Computed values

Within r2SCAN+rVV10, La₂Sb [P4/nmm] is found to have a formation energy per atom of -1.05 eV per atom. In the lab, La2Sb (I4/mmm) shows a formation enthalpy of -293.8 kJ/mol (300 K, direct-reaction isoperibol calorimetry).

K₂PuHfS₄ [P2/m] was studied in r2SCAN, where its formation energy per atom equals -1.82 eV per atom.

Within r2SCAN, PuGe₃ [Pm3̄m] is found to have a formation energy per atom of -0.39 eV per atom.

Within r2SCAN+rVV10, CsK₂CdBr₅ [I4/mcm] is found to have a formation energy per atom of -1.69 eV per atom.

Within r2SCAN, PdAg₂Au [F4̄3m] is found to have a formation energy per atom of -0.08 eV per atom.

PbDyAgCl₆ [P3̄1c] was studied in r2SCAN+rVV10, where its formation energy per atom equals -1.81 eV per atom.

MgRh₄Al₃ [P4/mmm] was studied in r2SCAN, where its formation energy per atom equals -1.06 eV per atom.

La₂Fe₆Co₆P₇ [P6̄] was studied in r2SCAN, where its formation energy per atom equals -0.58 eV per atom.

Within r2SCAN, La6Si2ON [Fm-3m] is found to have a formation energy per atom of -1.23 eV per atom.

Sr₂Ag₂US₆ [C2/m] was studied in r2SCAN+rVV10, where its formation energy per atom equals -1.39 eV per atom.

Mn2Pd8Bi [C2/m] was studied in r2SCAN, where its formation energy per atom equals -0.33 eV per atom.

Within r2SCAN, TiCr2Al5 [I4/mmm] is found to have a formation energy per atom of -0.27 eV per atom.